{"compound": "DyHgGa", "space_group": "P63mc", "method": "PBEsol", "bulk modulus K [GPa]": 84}
{"compound": "Ru2SbSc", "space_group": "Fm-3m", "method": "PBEsol", "bulk modulus K [GPa]": 203}
{"compound": "Li2PdSi", "space_group": "R-3m", "method": "r²SCAN", "bulk modulus K [GPa]": 75}
{"compound": "1T-GeTe2", "method": "r2SCAN+D4", "bulk modulus K [GPa]": 26}
{"compound": "BY", "space_group": "Cmcm", "method": "r2SCAN+rVV10", "bulk modulus K [GPa]": 72}
{"compound": "ordered K0.5Na0.5NbSe2", "space_group": "P-3m1", "method": "r2SCAN+rVV10", "bulk modulus K [GPa]": 69}
{"compound": "Cu2MgO3", "space_group": "Pmmn", "method": "r2SCAN+U+rVV10", "bulk modulus K [GPa]": 120}
{"compound": "InO18V7", "space_group": "C2", "method": "r2SCAN+U", "bulk modulus K [GPa]": 37}
{"compound": "AlAs", "method": "r²SCAN", "bulk modulus K [GPa]": 76, "lab value": "bulk modulus = 74 GPa (X-ray diffraction in a diamond anvil cell)"}
{"compound": "BaHo2NiO5", "space_group": "Immm", "method": "r²SCAN", "bulk modulus K [GPa]": 152}
{"compound": "NNi3Zn", "space_group": "Cmcm", "method": "r²SCAN", "bulk modulus K [GPa]": 195}
{"compound": "Ba3CaPd3Si20", "space_group": "Pm-3n", "method": "r²SCAN", "bulk modulus K [GPa]": 88}
{"compound": "WTe2", "space_group": "Pnma", "method": "r²SCAN", "bulk modulus K [GPa]": 30}
{"compound": "Cu3Hf2LiO6", "space_group": "C2/m", "method": "r2SCAN+U", "bulk modulus K [GPa]": 105}
{"compound": "Al2N4O3Si2W", "space_group": "P3m1", "method": "r²SCAN", "bulk modulus K [GPa]": 106}
{"compound": "BaO7SnV2", "space_group": "Pc", "method": "r2SCAN+rVV10", "bulk modulus K [GPa]": 41}
{"compound": "AlC4PSi2", "space_group": "I-42m", "method": "r²SCAN", "bulk modulus K [GPa]": 220}
{"compound": "CsO2Y", "space_group": "R-3m", "method": "r2SCAN+rVV10", "bulk modulus K [GPa]": 90}
{"compound": "protoenstatite (MgO3Si)", "method": "r²SCAN", "bulk modulus K [GPa]": 117, "lab value": "bulk modulus = 112 GPa (protoenstatite, 298 K, adiabatic)"}
{"compound": "O4Pt2W", "space_group": "C2/c", "method": "r²SCAN", "bulk modulus K [GPa]": 135}
{"compound": "Ba5Bi6O18", "space_group": "C2/m", "method": "r²SCAN", "bulk modulus K [GPa]": 120}
{"compound": "CrNbO4", "space_group": "Pbcn", "method": "r2SCAN+U", "bulk modulus K [GPa]": 242, "lab value": "CrNbO4 (alloy, P42/mnm): bulk modulus = 180 GPa"}
{"compound": "Ga4NiZn", "space_group": "P4/mmm", "method": "PBEsol", "bulk modulus K [GPa]": 88}
{"compound": "Ge3Se2Te", "space_group": "P3m1", "method": "r2SCAN+rVV10", "bulk modulus K [GPa]": 40}